Crystal & Space group & Case & Functional & Atomic volume [A^3/atom] & experiment \\
\hline
Li2 Ni2 O5 Ti1 & C2, No. 5 & - & PBE+U & 9.1 & - \\
CuPt-ordered In2AsSb & - & -0.8% biaxial strain in the (11-20) plane & GGA-PBEsol & 31.1 & - \\
Ge6 Hf1 Si5 & Cm, No. 8 & - & GGA-PBEsol & 20.7 & - \\
Mo6 Pb1 S8 & R-3, No. 148 & -1.5% biaxial strain in the (0001) plane & GGA-PBEsol & 17.8 & unstrained Mo6 Pb1 S8 (R-3): volume = 18.63 Å³/atom (diffraction) \\
Ta3Si5 & P4/mmm & at 5 GPa & GGA-PBEsol & 14.5 & - \\
B1 F2 Na1 O3 Zn2 & R32, No. 155 & at 5 GPa & r²SCAN & 11.3 & - \\
C1 Nb1 V1 & P3m1, No. 156 & - & PET-OMat-S (machine-learned potential) & 12.6 & - \\
SnSiGe2 & P-4m2 & -0.75% biaxial strain in the (100) plane & GGA-PBE & 25.4 & - \\
Mo2 Te8 Ti1 W1 & Pmm2, No. 25 & +0.75% uniaxial strain along [100] & rev-vdW-DF2 & 25.6 & - \\
Cl1 H2 Li2 P1 & Pm, No. 6 & - & PBE+D3(BJ) & 13.4 & - \\
Ba1 O2 S1 Ti1 & Pmm2, No. 25 & -1.6% biaxial strain in the (010) plane & GGA-PBE & 17.8 & - \\
rock-salt AgCl & - & at 4 GPa & r²SCAN+D3(BJ) & 19.6 & AgCl (Fm-3m) at ambient pressure: volume = 21.33 Å³/atom (diffraction) \\